Te4Sb3AsSe2 (No. 8) was studied in r2SCAN+D3(BJ), where its mass per unit volume equals 6.169 g/cm³, its avg. NN distance r_NN equals 2.890 Å, its unit-cell parameter a equals 20.25 Å, its lattice parameter b equals 4.135 Å, its unit-cell edge length c equals 7.177 Å and its angle between the a and c axes of the conventional cell equals 96.79 degrees. LaYInZn (No. 216) was studied in r²SCAN, where its mass per unit volume equals 6.272 g/cm³, its avg. NN distance r_NN equals 3.274 Å, its unit-cell parameter a equals 7.560 Å and its ⟨d⟩ from the In site to its 8 NNs equals 3.274 Å. Within r²SCAN, HfZrNbN3 (No. 187) is found to have a mass per unit volume of 9.814 g/cm³, an avg. NN distance r_NN of 2.236 Å, a unit-cell parameter a of 3.092 Å, a unit-cell edge length c of 16.54 Å and a ⟨d⟩ from the Nb site to its 6 NNs of 2.227 Å. Ti2In (No. 194) was studied in r²SCAN, where its mass per unit volume equals 6.338 g/cm³, its avg. NN distance r_NN equals 2.770 Å, its unit-cell parameter a equals 4.732 Å, its unit-cell edge length c equals 5.690 Å and its ⟨d⟩ from the In site to its 11 NNs equals 2.942 Å. Cu (Fm-3m) (-1% uniaxial strain along [001]) was studied in r²SCAN, where its mass per unit volume equals 9.239 g/cm³, its avg. NN distance r_NN equals 2.522 Å, its min. Cu–1NN distance equals 2.522 Å, its d_max from Cu to its first coordination shell equals 2.540 Å and its mean lateral strain ε_lat equals 0.462 %. In experiments on unstrained Cu (fcc, Fm-3m), the density is 8.9 g/cm³. NiAu2Si (I4/mmm) was studied in r²SCAN, where its mass per unit volume equals 13.60 g/cm³, its avg. NN distance r_NN equals 2.738 Å, its unit-cell parameter a equals 3.919 Å, its unit-cell edge length c equals 7.648 Å and its ⟨d⟩ from the Au site to its 12 NNs equals 2.749 Å. Within r²SCAN, MgHgTe2 (No. 115) is found to have a mass per unit volume of 5.760 g/cm³, an avg. NN distance r_NN of 2.809 Å, an average distance between Hg and its 4 nearest neighbours of 2.850 Å and an average distance between Mg and its 4 nearest neighbours of 2.795 Å. Cd6Ga2N (Fm-3m) was studied in r²SCAN, where its mass per unit volume equals 7.710 g/cm³, its avg. NN distance r_NN equals 2.521 Å, its unit-cell parameter a equals 8.935 Å and its first-shell ⟨d⟩ at the Cd site equals 2.339 Å. Within PBEsol, ZnInCd3 (Cm) is found to have a mass per unit volume of 7.769 g/cm³, an avg. NN distance r_NN of 2.756 Å, a unit-cell parameter a of 5.786 Å, a lattice parameter b of 5.781 Å, a unit-cell edge length c of 7.194 Å and an angle between the a and c axes of the conventional cell of 113.2 degrees. Within r²SCAN, Nb6RhPt (No. 200) is found to have a mass per unit volume of 10.36 g/cm³, an avg. NN distance r_NN of 2.646 Å, a unit-cell parameter a of 5.157 Å, an average distance between Pt and its 12 nearest neighbours of 2.885 Å and an average distance between Rh and its 12 nearest neighbours of 2.880 Å. GaBAsSb (P3m1) was studied in r²SCAN, where its mass per unit volume equals 5.553 g/cm³, its avg. NN distance r_NN equals 2.317 Å, its unit-cell parameter a equals 3.868 Å, its unit-cell edge length c equals 19.20 Å and its ⟨d⟩ from the B site to its 4 NNs equals 2.296 Å. Within r²SCAN, Ag3PtCu2Al2 (No. 69) is found to have a mass per unit volume of 9.862 g/cm³, an avg. NN distance r_NN of 2.686 Å, a unit-cell parameter a of 7.328 Å, a lattice parameter b of 7.859 Å, a unit-cell edge length c of 8.184 Å and an average distance between Pt and its 12 nearest neighbours of 2.756 Å. MoAgPt (No. 107) was studied in r²SCAN, where its mass per unit volume equals 13.93 g/cm³, its avg. NN distance r_NN equals 2.725 Å, its unit-cell parameter a equals 2.774 Å, its unit-cell edge length c equals 12.36 Å and its ⟨d⟩ from the Ag site to its 12 NNs equals 2.871 Å. Within r²SCAN, BaAuSn3 (No. 107) is found to have a mass per unit volume of 8.016 g/cm³, an avg. NN distance r_NN of 2.962 Å, a unit-cell parameter a of 5.060 Å, a unit-cell edge length c of 11.17 Å and a first-shell ⟨d⟩ at the Sn site of 2.932 Å. In experiments on it, a = 4.997, c = 11.111 Å (293 K, diffraction). AgInTe2O8 (No. 12) was studied in HSE06, where its mass per unit volume equals 4.812 g/cm³, its avg. NN distance r_NN equals 1.867 Å, its unit-cell parameter a equals 9.083 Å, its lattice parameter b equals 5.903 Å, its unit-cell edge length c equals 7.824 Å and its angle between the a and c axes of the conventional cell equals 94.53 degrees. KMgN3O6 (No. 146) was studied in r²SCAN, where its mass per unit volume equals 2.530 g/cm³, its avg. NN distance r_NN equals 1.481 Å, its unit-cell parameter a equals 7.277 Å, its unit-cell edge length c equals 8.646 Å and its ⟨d⟩ from the K site to its 12 NNs equals 2.966 Å. Within r²SCAN, In5P2AsSb2 (R3m) is found to have a mass per unit volume of 5.293 g/cm³, an avg. NN distance r_NN of 2.649 Å, a unit-cell parameter a of 4.387 Å, a unit-cell edge length c of 53.90 Å and a ⟨d⟩ from the In site to its 4 NNs of 2.692 Å. Within r²SCAN, Cs3RbAuI2Cl (No. 6) is found to have a mass per unit volume of 4.027 g/cm³, an avg. NN distance r_NN of 3.582 Å, a unit-cell parameter a of 9.031 Å, a lattice parameter b of 5.196 Å, a unit-cell edge length c of 9.037 Å and an angle between the a and c axes of the conventional cell of 109.3 degrees. PdAuZn (No. 107) was studied in r²SCAN, where its mass per unit volume equals 13.43 g/cm³ and its avg. NN distance r_NN equals 2.628 Å. K2AuCl4 (P4/mmm) was studied in r²SCAN, where its mass per unit volume equals 3.344 g/cm³, its avg. NN distance r_NN equals 2.667 Å, its unit-cell parameter a equals 7.147 Å, its unit-cell edge length c equals 4.053 Å and its average Cl nearest-neighbor distance equals 2.437 Å. Within r²SCAN, Rb5BrI4 (No. 139) is found to have a mass per unit volume of 3.441 g/cm³, an avg. NN distance r_NN of 3.603 Å, a unit-cell parameter a of 5.179 Å, a unit-cell edge length c of 36.52 Å and a ⟨d⟩ from the Rb site to its 6 NNs of 3.659 Å. Mg2NbPd2Au (No. 139) was studied in r²SCAN, where its mass per unit volume equals 9.399 g/cm³, its avg. NN distance r_NN equals 2.786 Å, its unit-cell parameter a equals 4.127 Å, its unit-cell edge length c equals 22.88 Å, its average distance between Pd and its 12 nearest neighbours equals 2.834 Å and its average distance between Au and its 12 nearest neighbours equals 2.870 Å. Within PBEsol, Sr2MgCrO6 (No. 87) is found to have a mass per unit volume of 5.079 g/cm³, an avg. NN distance r_NN of 2.000 Å, a unit-cell parameter a of 5.423 Å, a unit-cell edge length c of 7.727 Å and a ⟨d⟩ from the Cr site to its 6 NNs of 1.823 Å. Within r²SCAN, ZnNi2Ga (No. 123) is found to have a mass per unit volume of 8.923 g/cm³, an avg. NN distance r_NN of 2.471 Å, a unit-cell parameter a of 2.861 Å, a unit-cell edge length c of 5.742 Å and a ⟨d⟩ from the Zn site to its 14 NNs of 2.656 Å. Be2Zn3CdSeS3Te2 (No. 1) was studied in r²SCAN, where its mass per unit volume equals 4.803 g/cm³, its avg. NN distance r_NN equals 2.296 Å, its unit-cell parameter a equals 6.819 Å, its lattice parameter b equals 6.838 Å, its unit-cell edge length c equals 6.841 Å and its average distance between Se and its 4 nearest neighbours equals 2.427 Å. Ba4SbP (No. 63) was studied in r²SCAN, where its mass per unit volume equals 4.874 g/cm³, its avg. NN distance r_NN equals 3.414 Å, its unit-cell parameter a equals 7.192 Å, its lattice parameter b equals 18.34 Å, its unit-cell edge length c equals 7.251 Å and its average distance between Sb and its 9 nearest neighbours equals 3.621 Å. Within HSE06, BiAuTe2 (No. 166) is found to have a mass per unit volume of 6.980 g/cm³, an avg. NN distance r_NN of 2.705 Å, a unit-cell parameter a of 4.670 Å, a unit-cell edge length c of 24.99 Å and a ⟨d⟩ from the Bi site to its 6 NNs of 3.137 Å. Within r²SCAN, CdMg3S4 (R-3m) is found to have a mass per unit volume of 3.553 g/cm³, an avg. NN distance r_NN of 2.624 Å, a unit-cell parameter a of 3.726 Å, a unit-cell edge length c of 36.58 Å and a ⟨d⟩ from the S site to its 6 NNs of 2.637 Å. Within HSE06, Na2SrGeBr6 (R3) is found to have a mass per unit volume of 3.534 g/cm³, an avg. NN distance r_NN of 2.875 Å, a unit-cell parameter a of 7.464 Å, a unit-cell edge length c of 20.03 Å and a ⟨d⟩ from the Ge site to its 6 NNs of 2.838 Å. KMgSb (No. 129) was studied in r²SCAN, where its mass per unit volume equals 3.206 g/cm³, its avg. NN distance r_NN equals 3.157 Å, its unit-cell parameter a equals 4.821 Å, its unit-cell edge length c equals 8.252 Å and its ⟨d⟩ from the K site to its 13 NNs equals 3.855 Å. As measured, it has a = 4.812, c = 8.202 Å. Ca3Ag2Ga (No. 65) was studied in r²SCAN, where its mass per unit volume equals 4.540 g/cm³, its avg. NN distance r_NN equals 3.158 Å, its unit-cell parameter a equals 5.237 Å, its lattice parameter b equals 15.67 Å, its unit-cell edge length c equals 3.616 Å and its ⟨d⟩ from the Ga site to its 8 NNs equals 3.166 Å. Within r²SCAN, AlPbP (No. 156) is found to have a mass per unit volume of 5.684 g/cm³, an avg. NN distance r_NN of 2.498 Å, a unit-cell parameter a of 3.788 Å, a unit-cell edge length c of 12.47 Å and a ⟨d⟩ from the Pb site to its 4 NNs of 3.363 Å.